Calculated properties

r2SCAN+rVV10 gives aluminium monoselenide (space group P63mc, no. 186) (evaluated at temperature T = 600 K) a phonon thermal conductivity along the a axis of 16 W/(m K), a κ_lat (b axis) of 16 W/(m K) and a phonon thermal conductivity parallel to c of 0.77 W/(m K).
As measured, Ag3CsS2 (C2/m) has a volume of 24.09 Å³/atom (diffraction). DFT-r2SCAN predicts that Ag3CsS2 (space group C2/m, no. 12) has a volume of 24.4 Å^3/atom.
DFT-r2SCAN predicts that ordered Ga0.5Al1.5O3 (space group R-3, no. 148) has a phonon contribution to the Helmholtz free energy (T = 50 K) of 88 meV atom⁻¹, a phonon contribution to the Helmholtz free energy (T = 100 K) of 87 meV atom⁻¹, a phonon contribution to the Helmholtz free energy (T = 200 K) of 83 meV atom⁻¹, a phonon contribution to the Helmholtz free energy (T = 298 K) of 74 meV atom⁻¹, a phonon contribution to the Helmholtz free energy (T = 600 K) of 15 meV atom⁻¹ and a phonon contribution to the Helmholtz free energy (T = 1000 K) of -117 meV atom⁻¹.
r2SCAN+rVV10 predicts that BaGdCl5 (space group C2/c) (at 300 K) has a median heat-carrier MFP of 5.5 nm, a median heat-carrier speed of 1.9 km/s and a median relaxation time of heat-carrying phonons of 2.8 ps.
r2SCAN+U and HSE06 predicts that gadolinite (FeBe2Y2Si2O10) has a frequency of the strongest IR mode of 987 cm⁻¹, an intensity of the strongest IR band of 1766 km/mol, a summed IR intensity ΣI_IR of 13365 km/mol and a wavenumber of the highest-lying longitudinal polar phonon of 1106 cm⁻¹.
Measurements on Y4CaSi3O13 (P63/m) find a refractive index of 1.831 (single crystal, in the basal plane, 300 K, Nd-doped) and a refractive index of 1.816 (single crystal, along c, 300 K, Nd-doped). DFT-r2SCAN predicts that Y4CaSi3O13 (space group P63, no. 173) has a no of 1.845 and a refractive index for light polarized along the c axis of 1.837.
DFT-r2SCAN gives SrAs2O6 (space group P-31m) a frequency of the strongest IR mode of 521 cm⁻¹, an intensity of the strongest IR band of 2768 km/mol, a summed IR intensity ΣI_IR of 5704 km/mol and a wavenumber of the highest-lying longitudinal polar phonon of 779 cm⁻¹.
r2SCAN+rVV10 and r2SCAN gives SbSe2 (space group C2/m) a frequency of the strongest IR mode of 41 cm⁻¹, an intensity of the strongest IR band of 696 km/mol, a summed IR intensity ΣI_IR of 1082 km/mol and a wavenumber of the highest-lying longitudinal polar phonon of 236 cm⁻¹.